Calculated properties

Na(H3PO4)(H2PO4) [P21/c] was studied in r2SCAN, where its shear modulus equals 11.4 GPa, its Young's modulus equals 30.4 GPa, its Poisson ratio equals 0.33, its density equals 2.11 g/cm³, its hydrostatic bulk modulus equals 29.3 GPa and its universal anisotropy index equals 0.63. Within r2SCAN, BiBO3 [Pna21, orthorhombic] is found to have a shear modulus of 27.6 GPa, a Young's modulus of 66.0 GPa, a Poisson ratio of 0.20, a density of 7.00 g/cm³, a hydrostatic bulk modulus of 35.8 GPa and a universal anisotropy index of 0.81. Within r2SCAN, 6H-Ba3ZnRu2O9 is found to have a shear modulus of 52.8 GPa, a Young's modulus of 138 GPa, a Poisson ratio of 0.31, a density of 6.66 g/cm³, a hydrostatic bulk modulus of 121 GPa and a universal anisotropy index of 0.29. Within r2SCAN+rVV10, TaS3 [C2/m, monoclinic] is found to have a shear modulus of 22.2 GPa, a Young's modulus of 56.5 GPa, a Poisson ratio of 0.27, a density of 5.86 g/cm³, a hydrostatic bulk modulus of 35.5 GPa and a universal anisotropy index of 4.5. When TaS3 (monoclinic, P21/m) is measured, the density is 6.2 g/cm³ (X-ray diffraction). When TaS3 (orthorhombic, C2221) is measured, the Young's modulus is 350 GPa (298 K, along chain axis, vibrating reed). Within r2SCAN+U, TlNiCo3O8 [C2/m, monoclinic] is found to have a shear modulus of 55.4 GPa, a Young's modulus of 141 GPa, a Poisson ratio of 0.27, a density of 6.24 g/cm³, a hydrostatic bulk modulus of 95.1 GPa and a universal anisotropy index of 2.6. Within r2SCAN, ZrCoGe [Pnma, orthorhombic] is found to have a shear modulus of 83.1 GPa, a Young's modulus of 210 GPa, a Poisson ratio of 0.26, a density of 7.90 g/cm³, a hydrostatic bulk modulus of 148 GPa and a universal anisotropy index of 0.25. SmCd2 [P6/mmm, hexagonal] was studied in r2SCAN, where its shear modulus equals 30.3 GPa, its Young's modulus equals 77.3 GPa, its Poisson ratio equals 0.27, its density equals 8.28 g/cm³, its hydrostatic bulk modulus equals 52.9 GPa and its universal anisotropy index equals 0.87. Dy2Te5O13 [P-1, triclinic] was studied in r2SCAN+rVV10, where its shear modulus equals 33.5 GPa, its Young's modulus equals 81.5 GPa, its Poisson ratio equals 0.22, its density equals 6.47 g/cm³, its hydrostatic bulk modulus equals 46.3 GPa and its universal anisotropy index equals 0.90. Within r2SCAN, YAu2InGa [P4/nmm, tetragonal] is found to have a shear modulus of 25.6 GPa, a Young's modulus of 70.7 GPa, a Poisson ratio of 0.38, a density of 10.5 g/cm³, a hydrostatic bulk modulus of 98.7 GPa and a universal anisotropy index of 0.11. Within r2SCAN+U, Mg3MnO4 [Cmmm, orthorhombic] is found to have a shear modulus of 112 GPa, a Young's modulus of 274 GPa, a Poisson ratio of 0.22, a density of 4.08 g/cm³, a hydrostatic bulk modulus of 165 GPa and a universal anisotropy index of 0.16. Within r2SCAN, Y4N2Se2S [C2/m, monoclinic] is found to have a shear modulus of 43.5 GPa, a Young's modulus of 110 GPa, a Poisson ratio of 0.26, a density of 4.75 g/cm³, a hydrostatic bulk modulus of 74.8 GPa and a universal anisotropy index of 0.70. Within r2SCAN, TiTaSb [I4/mmm, tetragonal] is found to have a shear modulus of 43.9 GPa, a Young's modulus of 117 GPa, a Poisson ratio of 0.34, a density of 9.93 g/cm³, a hydrostatic bulk modulus of 116 GPa and a universal anisotropy index of 4.0. NiVF6 [P-1] was studied in r2SCAN+U, where its shear modulus equals 35.2 GPa, its Young's modulus equals 76.9 GPa, its Poisson ratio equals 0.09, its density equals 3.87 g/cm³, its hydrostatic bulk modulus equals 26.7 GPa and its universal anisotropy index equals 2.8. FeSbO2F2 [C2/c, monoclinic] was studied in r2SCAN+U, where its shear modulus equals 52.2 GPa, its Young's modulus equals 125 GPa, its Poisson ratio equals 0.20, its density equals 5.17 g/cm³, its hydrostatic bulk modulus equals 64.3 GPa and its universal anisotropy index equals 0.78. Within r2SCAN, NbV2Rh [Ama2, orthorhombic] is found to have a shear modulus of 102 GPa, a Young's modulus of 266 GPa, a Poisson ratio of 0.30, a density of 8.43 g/cm³, a hydrostatic bulk modulus of 223 GPa and a universal anisotropy index of 0.39. Ba2Sc2Bi2P [I4/mmm, tetragonal] was studied in r2SCAN+rVV10, where its shear modulus equals 26.8 GPa, its Young's modulus equals 66.9 GPa, its Poisson ratio equals 0.25, its density equals 6.04 g/cm³, its hydrostatic bulk modulus equals 43.3 GPa and its universal anisotropy index equals 1.7. LaFeNi4 [P-6m2, hexagonal] was studied in r2SCAN, where its shear modulus equals 61.6 GPa, its Young's modulus equals 161 GPa, its Poisson ratio equals 0.31, its density equals 8.27 g/cm³, its hydrostatic bulk modulus equals 137 GPa and its universal anisotropy index equals 0.12. Y2NiAuAl4 [Amm2] was studied in r2SCAN, where its shear modulus equals 60.7 GPa, its Young's modulus equals 151 GPa, its Poisson ratio equals 0.24, its density equals 6.04 g/cm³, its hydrostatic bulk modulus equals 93.8 GPa and its universal anisotropy index equals 0.74. Within r2SCAN, FeNiPt4 [Cmmm, orthorhombic] is found to have a shear modulus of 96.9 GPa, a Young's modulus of 257 GPa, a Poisson ratio of 0.32, a density of 17.6 g/cm³, a hydrostatic bulk modulus of 242 GPa and a universal anisotropy index of 0.44. Ag2TeO4 [C2/m, monoclinic] was studied in r2SCAN, where its shear modulus equals 29.8 GPa, its Young's modulus equals 81.7 GPa, its Poisson ratio equals 0.37, its density equals 7.16 g/cm³, its hydrostatic bulk modulus equals 99.6 GPa and its universal anisotropy index equals 4.9. Hf4Co4Si7 [I4/mmm, tetragonal] was studied in r2SCAN, where its shear modulus equals 132 GPa, its Young's modulus equals 325 GPa, its Poisson ratio equals 0.23, its density equals 9.32 g/cm³, its hydrostatic bulk modulus equals 198 GPa and its universal anisotropy index equals 0.07. Within r2SCAN+rVV10, C6H12F6O8S4Sr [C2/c, monoclinic] is found to have a shear modulus of 8.6 GPa, a Young's modulus of 21.7 GPa, a Poisson ratio of 0.26, a density of 2.19 g/cm³, a hydrostatic bulk modulus of 14.8 GPa and a universal anisotropy index of 0.48. Within r2SCAN+rVV10, La5Te4S [I4/mmm, tetragonal] is found to have a shear modulus of 27.8 GPa, a Young's modulus of 72.7 GPa, a Poisson ratio of 0.31, a density of 6.40 g/cm³, a hydrostatic bulk modulus of 62.6 GPa and a universal anisotropy index of 3.0. GdNi4P2 [P42/mnm, tetragonal] was studied in r2SCAN, where its shear modulus equals 83.5 GPa, its Young's modulus equals 217 GPa, its Poisson ratio equals 0.30, its density equals 8.37 g/cm³, its hydrostatic bulk modulus equals 178 GPa and its universal anisotropy index equals 0.21. Within r2SCAN, Mg2Pd3Ga [P-3m1, trigonal] is found to have a shear modulus of 30.9 GPa, a Young's modulus of 85.5 GPa, a Poisson ratio of 0.38, a density of 8.00 g/cm³, a hydrostatic bulk modulus of 124 GPa and a universal anisotropy index of 6.7. Ti4Cu2In5 [P2/m, monoclinic] was studied in r2SCAN, where its shear modulus equals 61.5 GPa, its Young's modulus equals 153 GPa, its Poisson ratio equals 0.24, its density equals 7.35 g/cm³, its hydrostatic bulk modulus equals 99.4 GPa and its universal anisotropy index equals 0.18. Ta2MnNi9 [P4/mmm] was studied in r2SCAN, where its shear modulus equals 104 GPa, its Young's modulus equals 270 GPa, its Poisson ratio equals 0.29, its density equals 11.1 g/cm³, its hydrostatic bulk modulus equals 219 GPa and its universal anisotropy index equals 0.44. Within r2SCAN, Ca4TaN4 [P-1, triclinic] is found to have a shear modulus of 39.1 GPa, a Young's modulus of 103 GPa, a Poisson ratio of 0.32, a density of 4.44 g/cm³, a hydrostatic bulk modulus of 91.3 GPa and a universal anisotropy index of 3.0. Within r2SCAN, FeSi-type MnSi is found to have a shear modulus of 106 GPa, a Young's modulus of 268 GPa, a Poisson ratio of 0.26, a density of 5.83 g/cm³, a hydrostatic bulk modulus of 189 GPa and a universal anisotropy index of 0.09. In the lab, MnSi (P213) shows a density of 5.9 g/cm³ (288 K) and a bulk modulus of 164 GPa. Zr4AuC2 [Cmcm, orthorhombic] was studied in r2SCAN, where its shear modulus equals 92.2 GPa, its Young's modulus equals 234 GPa, its Poisson ratio equals 0.27, its density equals 8.28 g/cm³, its hydrostatic bulk modulus equals 169 GPa and its universal anisotropy index equals 0.18. Ru2Sb3As [Pm, monoclinic] was studied in r2SCAN, where its shear modulus equals 92.0 GPa, its Young's modulus equals 224 GPa, its Poisson ratio equals 0.22, its density equals 8.73 g/cm³, its hydrostatic bulk modulus equals 130 GPa and its universal anisotropy index equals 0.51. Within r2SCAN, Y6MgAl3 [P21/m] is found to have a shear modulus of 24.0 GPa, a Young's modulus of 62.3 GPa, a Poisson ratio of 0.30, a density of 4.07 g/cm³, a hydrostatic bulk modulus of 51.1 GPa and a universal anisotropy index of 2.6.